Computed values

DFT (PBEsol) gives 2H-SiGe (-1.6% (0001) biaxial strain) a G_VRH of 58.42 GPa, an E_VRH of 144.4 GPa, a stiffness matrix element C11 of 182.6 GPa, a stiffness matrix element C12 of 55.70 GPa and a stiffness matrix element C13 of 35.73 GPa.
DFT (PBEsol) gives PbSb2O6-type SrSb2O6 a G_VRH of 47.73 GPa, an E_VRH of 123.2 GPa, a stiffness matrix element C11 of 226.4 GPa, a stiffness matrix element C12 of 106.8 GPa and a stiffness matrix element C13 of 53.01 GPa.
DFT (PBEsol) predicts that ScAlN2 (space group P4/nmm) (+0.8% (001) biaxial strain) has a G_VRH of 166.8 GPa, an E_VRH of 396.8 GPa, a stiffness matrix element C11 of 426.0 GPa, a stiffness matrix element C12 of 41.78 GPa and a stiffness matrix element C13 of 138.3 GPa.
DFT (PBEsol) gives Cs3NaCl4 (space group Pm-3m) a G_VRH of 7.25 GPa, an E_VRH of 18.87 GPa, an ω_max(Γ) of the simulation cell of 133.4 cm⁻¹, a VRH Poisson's ratio of 0.302, a longitudinal wave velocity of the polycrystalline aggregate of 2.879 km s⁻¹ and a transverse wave speed cT in a polycrystalline solid of 1.534 km s⁻¹.
Experiment gives unstrained ZnSe (F-43m) a shear modulus of 29.1 GPa, a Young's modulus of 70.97 GPa, a Poisson's ratio of 0.29 and a longitudinal speed of sound of 4.37 km/s. DFT (PBEsol) predicts that zinc-blende ZnSe (-2% (111) biaxial strain) has a G_VRH of 28.57 GPa, an E_VRH of 75.94 GPa, an energy difference ΔE with respect to the unstrained lattice of 8.521 meV atom⁻¹, a VRH Poisson's ratio of 0.329 and a longitudinal wave velocity of the polycrystalline aggregate of 4.506 km s⁻¹.
PET-OMAD-S (machine-learned potential) predicts that In3GaN4 (space group P-4m2) has a G_VRH of 57.48 GPa, an E_VRH of 151.7 GPa, a stiffness matrix element C11 of 234.5 GPa, a stiffness matrix element C12 of 64.76 GPa, a stiffness matrix element C13 of 118.8 GPa and a stiffness matrix element C33 of 187.2 GPa.
PET-OMAD-S (machine-learned potential) gives Y2ScAlN4 (space group R-3m) a G_VRH of 107.1 GPa, an E_VRH of 269.2 GPa, a stiffness matrix element C11 of 323.9 GPa, a stiffness matrix element C12 of 122.3 GPa, a stiffness matrix element C13 of 96.50 GPa and a stiffness matrix element C33 of 379.9 GPa.
DFT (PBEsol) gives TiSiO4 (space group I-4m2) a G_VRH of 93.99 GPa, an E_VRH of 246.6 GPa, a stiffness matrix element C11 of 393.0 GPa, a stiffness matrix element C12 of 126.9 GPa and a stiffness matrix element C13 of 154.7 GPa.
PET-OMAD-S (machine-learned potential) predicts that BaSrAl8 (space group Cmmm) has a G_VRH of 20.20 GPa, an E_VRH of 53.48 GPa, an ω_max(Γ) of the simulation cell of 346.2 cm⁻¹, a SrAl4–BaAl4 mixing energy (I4/mmm endmembers as reference) of 1.300 meV atom⁻¹, a VRH Poisson's ratio of 0.324 and a longitudinal wave velocity of the polycrystalline aggregate of 4.868 km s⁻¹.
When TlCl (Pm-3m) is measured, the shear modulus is 9.2 GPa and the Young's modulus is 24 GPa. DFT (LDA) predicts that rock-salt TlCl (space group Fm-3m) has a G_VRH of 8.62 GPa, an E_VRH of 23.62 GPa, a stiffness matrix element C11 of 68.82 GPa, a stiffness matrix element C12 of 10.96 GPa and a stiffness matrix element C44 of 2.61 GPa.
DFT (PBEsol) predicts that MgZnSe2 (space group R-3m) has a G_VRH of 34.35 GPa, an E_VRH of 89.03 GPa, a stiffness matrix element C11 of 123.3 GPa, a stiffness matrix element C12 of 52.22 GPa and a stiffness matrix element C13 of 42.80 GPa.
DFT (PBEsol) predicts that layered alpha-LiAlO2 (-0.8% (11-20) biaxial strain) has a G_VRH of 113.1 GPa, an E_VRH of 273.2 GPa, an energy difference ΔE with respect to the unstrained lattice of 1.166 meV atom⁻¹, an average of the two in-plane principal stresses (tension taken as positive) of -2.827 GPa and a VRH Poisson's ratio of 0.208.